Computed values

Formula, Symmetry, System, Theory, Remark, Result, experiment
monoclinic Al2PAs, No. 8, lattice fixed to that of Ga2PAs, DFT-PBE, -, computed energy band gap 1.48 eV, -
IrCu2Al6, P2/m, -, DFT-r2SCAN, -, smallest first-neighbour distance of aluminum 2.474 angstrom; maximum distance from Al to its first-shell neighbors 3.009 angstrom, -
hexagonal CuGaO2, No. 187, -, DFT (LDA), -, average volume per atom 11.1 Å³ per atom, CuGaO2 (R-3m): volume 11.32 Å³/atom (diffraction)
2H-WSSe, No. 186, -, LAK, doubtful: it includes the strain energy of another functional's geometry, heat of formation -0.65 eV atom⁻¹, -
hexagonal WSiC2, No. 186, -, optB88-vdW, -, "near-Fermi-level density of states (DOS, window half-width ≈ 0.2 eV) 0.359 states/eV per atom", -
L12 PtAu3, No. 221, uniaxial [111] strain of -1%, DFT-PBEsol, -, computed energy band gap 0.00 eV, -
cubic InAl, No. 221, -, PBEsol+SOC, -, "near-Fermi-level density of states (DOS, window half-width ≈ 0.2 eV) 0.452 states/eV per atom", -
trigonal In2GaN2As, No. 156, uniaxial [0001] strain of +1%, PBE+D3, -, strain energy Es 0.815 meV/atom; uniaxial stress (tension positive) 1.486 GPa, -
hexagonal SiTa, No. 194, -, optB86b-vdW, -, "near-Fermi-level density of states (DOS, window half-width ≈ 0.2 eV) 0.480 states/eV per atom; ⟨vF⟩ 5.193 10⁵ m/s", -
TaNbO5, Pmm2, -, MACE-MPA-0 (machine-learned potential), -, average volume per atom 14.4 Å³ per atom, -
rock-salt TiC, -, -, CHGNet 0.3.0 (machine-learned potential), -, average volume per atom 10.2 Å³ per atom, volume 10.13 Å³/atom (diffraction)
trigonal SnW2MoS8, No. 156, uniaxial [11-20] strain of -3%, rev-vdW-DF2, -, "near-Fermi-level density of states (DOS, window half-width ≈ 0.4 eV) 0.087 states/eV per atom", -
trigonal SnPt2S6, No. 162, "+2% biaxial strain in (0001), no Poisson relaxation", PBE+D3(BJ), -, electron effective mass 0.71 m_e, -
rhombohedral BiSbSTe2, No. 160, -, SevenNet-0+D3(BJ) (machine-learned potential), -, heat of formation -0.26 eV atom⁻¹, -
orthorhombic Fe5Co2Pd2Ni, No. 38, "under uniaxial strain of +2% in the [100] direction, other dimensions fixed", DFT-PBEsol, -, nearest-neighbor distance averaged over all atoms 2.442 angstrom; smallest first-neighbour distance of cobalt 2.346 angstrom; maximum distance from Co to its first-shell neighbors 2.858 angstrom, -
Hf4N3, I4/mmm, -1.5% uniaxial strain along [001], DFT-PBEsol, -, average strain perpendicular to the loading direction 0.350 %, -
In3Sb2As, P3m1, -, PBE+D3(BJ), -, average volume per atom 33.1 Å³ per atom, -
monoclinic Li2NiZrO4, No. 12, uniaxial [010] strain of -0.8%, DFT-PBE, -, lattice parameter along the a axis 10.07 angstrom; lattice constant b 3.115 angstrom; c-axis lattice parameter 5.186 angstrom; ρ_calc 4.717 g/cm³; nearest-neighbor distance averaged over all atoms 2.060 angstrom; smallest first-neighbour distance of nickel 2.125 angstrom, -
Si, Ia-3, -, PET-MAD-S 1.6 (machine-learned potential), -, average volume per atom 18.4 Å³ per atom, volume 18.26 Å³/atom (diffraction)
trigonal Mg2Cd4Se3Te3, No. 156, -, DFT-PBEsol, -, average volume per atom 30.7 Å³ per atom, -
fluorite-type NiSi2, -, "+1.5% biaxial strain in (001), no Poisson relaxation", DFT-PBE, without LO-TO splitting, ω_max(Γ) 303 cm⁻¹, -
La4Y2O9, R3, +1% biaxial strain in the (0001) plane, DFT-r2SCAN, -, average volume per atom 15.6 Å³ per atom, -
Cd3Al2Ge3C2, P-6m2, at 3 GPa, MS2, -, computed energy band gap 0.00 eV, -
monoclinic SnMoTe4, No. 10, -, r2SCAN+rVV10, -, "near-Fermi-level density of states (DOS, window half-width ≈ 0.2 eV) 0.598 states/eV per atom", -
RuBiFe2O6, R3, -, DFT-PBEsol, doubtful, average volume per atom 11.3 Å³ per atom, -
rhombohedral SbGa4P3As2, No. 160, -, DFT-PBEsol, -, average volume per atom 23.0 Å³ per atom, -
zinc-blende AlN, -, (111) in-plane biaxial strain of +2%, DFT-r2SCAN, -, minimum optical phonon frequency ω_min at the Γ point (imaginary modes negative) 624.1 cm⁻¹, -
GeBi2S2Te2, I-4m2, -, DFT-PBEsol, -, average volume per atom 27.1 Å³ per atom, -
tetragonal RbMnTe2, No. 119, (100) in-plane biaxial strain of +2%, DFT-PBEsol, -, "near-Fermi-level density of states (DOS, window half-width ≈ 0.2 eV) 0.417 states/eV per atom; ⟨vF⟩ 3.673 10⁵ m/s; spin polarization near the Fermi level 99.93 %; largest local magnetic moment (spin contribution) 4.012 μ_B", -
AuCu3-type LuPd3, -, -, DFT-PBE, -, ρ_calc 11.98 g/cm³; nearest-neighbor distance averaged over all atoms 2.893 angstrom; lattice parameter along the a axis 4.091 angstrom; mean bond length between the Lu site and its 12 nearest neighbours 2.893 angstrom, a = 4.029 Å (diffraction)
orthorhombic Re3Cr3Pt2, No. 38, -, DFT-PBEsol, -, average volume per atom 13.6 Å³ per atom, -
1T-HfSe2, No. 164, -, HSE06@PBE, -, computed energy band gap 1.03 eV, band gap 1.13 eV